Computed values

Formula; Symmetry; Case; Theory; Remark; Result; measured
HgFeNd4; F-43m; -; PBE; -; cell volume per atom 27.5 Å3/atom; -
silicon-XII; -; -0.5% uniaxial strain along [0001]; SCC-DFTB (tight binding); -; cell volume per atom 18.1 Å3/atom; unstrained Si (Fd-3m): volume 20.02 Å³/atom (diffraction)
Pt6GeSi2; P-62m; -3% uniaxial strain along [11-20], other dimensions held; PBEsol; -; "DOS within ~0.2 eV of EF 0.204 states/eV per atom; strain-induced change in total energy 12.07 meV per atom; stress along the uniaxial loading direction (positive for tension) -8.981 GPa"; -
L12 AuFe3; -; -; PBE; -; total magnetic moment per atom 2.07 μ_B/atom; -
ordered Mg0.25Zn0.75O; Cm; +4.5% biaxial strain in the (001) plane, other dimensions held; PBE; -; "mean nearest-neighbor separation 2.048 angstrom; shortest O–neighbor distance in the first coordination shell 2.035 angstrom; distance from O to its farthest first-shell neighbor 2.082 angstrom"; -
Ta2NbGe6; C222; +3% biaxial strain in the (010) plane, other dimensions held; PBEsol; -; "DOS within ~0.2 eV of EF 0.412 states/eV per atom; strain-induced change in total energy 34.75 meV per atom; average in-plane normal stress (+ tensile, − compressive) 11.11 GPa"; -
hcp Hf; P63/mmc; at 4.5 GPa; PBE; -; cell volume per atom 21.7 Å3/atom; Hf (P63/mmc) at ambient pressure: volume 22.35 Å³/atom (diffraction)
gamma-silicon nitride; Fd-3m; -; PBE; doubtful; hole eff. mass (directional harmonic avg.) 0.775 m₀; -